Compound  Space group  Case  experiment  Functional  Average volume per atom [Å³ per atom]
Cu(OH)F  Pc, no. 7  -  Cu(OH)F (P21/c): volume = 9.87 Å³/atom (diffraction)  r2SCAN  9.0
BaSO4  I41/amd, no. 141  -  BaSO4 (Pnma): volume = 14.45 Å³/atom (diffraction)  HSE06  14.5
Bi2S3  R-3c, no. 167  -  Bi2S3 (Pnma): volume = 24.91 Å³/atom (diffraction)  r²SCAN+rVV10  27.4
NaFeOSe  Pna21, no. 33  -  -  r2SCAN  19.4
alpha-Al2O3  R-3c  no spin  Al2O3 (R-3c): volume = 8.47 Å³/atom (diffraction)  r2SCAN  8.5
Rb5Pd2Cl9  I4/mmm, no. 139  -  -  r²SCAN+rVV10  29.1
V2IrN  P-6m2, no. 187  -  -  r2SCAN  11.2
BeHF3  Pnma  -  -  PBE  9.6
AgNiF4  P-1, no. 2  -  -  PBE  14.0
O2-type LiCoO2  -  -  LiCoO2 (R-3m): volume = 8.04 Å³/atom (298 K, diffraction)  r2SCAN  8.0
tavorite-type Fe(SO4)(OH)  C2/c  -  -  r2SCAN  10.9
CuZnMnVSe4  I-4, no. 82  -  -  r²SCAN+rVV10  22.7